Simulation summary

AlInSc2O6 (R3)
functional: SevenNet-l3i5 (machine-learned potential)
transverse elastic wave velocity in the polycrystal: 4.088 km/s
Debye temperature from elastic constants: 604.8 K

Ga2AlN3 (P63mc)
functional: HSE03
calculated max. energy gap near EF: 3.372 eV
calculated electronic gap between occupied and empty levels: 3.372 eV
lab value: Ga2AlN3 (alloy, P63mc): band gap 4.09 eV (film, photoluminescence peak)

Li4Ta3NbO12 (R3)
functional: MACE-MPA-0+D3(BJ) (machine-learned potential)
transverse elastic wave velocity in the polycrystal: 3.526 km/s
Debye temperature from elastic constants: 529.1 K

SnGe3Si2N8 (R3m), Al_Si (6-fold site), substitution level 1/4
functional: DFT-PBE
remark: doubtful: it includes the strain energy of another functional's geometry
substitution energy: 0.82 eV

cubic Ag2O, (111)-oriented surface, 5.6 Å slab
functional: hybrid DFT (HSE06)
electron affinity: 4.49 eV

CoPd (C2/m), (100) surface, 4.4 Å film
functional: DFT-PBE
electronic DOS in a window of about ±0.2 eV centered on the Fermi energy: 1.363 states/eV per atom
spin polarization around the Fermi energy: -75.47 %
maximum atom-resolved spin moment: 2.040 μB

HfZrTiN3 (P3m1)
functional: DFT-PBEsol
electronic DOS in a window of about ±0.4 eV centered on the Fermi energy: 0.339 states/eV per atom

BaAg2SnSe4 (I222), (010) surface, 3.7 Å film
functional: AM05
electron affinity: 3.44 eV

Zr2Si (I4/mcm)
functional: PET-OMat-S (machine-learned potential)
atomic volume: 19.5 Å^3/atom
lab value: volume 19.29 Å³/atom (diffraction)

TaW (Cmme), (110) surface, 5.2 Å film
functional: DFT (r2SCAN)
average nearest-neighbour interatomic distance: 2.585 Å
film thickness t from the outermost nuclear positions: 3.708 Å
shortest interatomic distance: 2.488 Å

MgCdS2 (P3m1), (11-20) surface, 4.0 Å film
functional: PET-OMAD-S (machine-learned potential)
surface formation energy: 0.43 J/m2

1T-VTe2 (P-3m1), sheet, 1 layer
functional: DFT (LDA)
E_vac − EF: 4.79 eV
lab value: VTe2 (P-3m1): work function 4.7 eV (film, 1 layer, (001) face, 300 K, synchrotron photoemission)

TiMoN (I41md)
functional: PET-OMat-S (machine-learned potential)
remark: without LO-TO splitting
maximum zone-center phonon frequency (no LO-TO splitting): 612 cm-1

Si5Ge3Sn2 (Imm2)
functional: PET-MAD-S 1.6 (machine-learned potential)
Hill shear modulus: 39.84 GPa
VRH Young's modulus: 100.2 GPa

wurtzite ZnSe (P63mc), neutral Cu interstitial, 36-atom cell
functional: DFT-PBE
maximum atomic displacement in the host lattice: 0.121 Å

2H-SiC (P63mc)
functional: r2SCAN+rVV10
calculated max. energy gap near EF: 2.621 eV
calculated electronic gap between occupied and empty levels: 2.621 eV
lab value: band gap 3.33 eV (optical)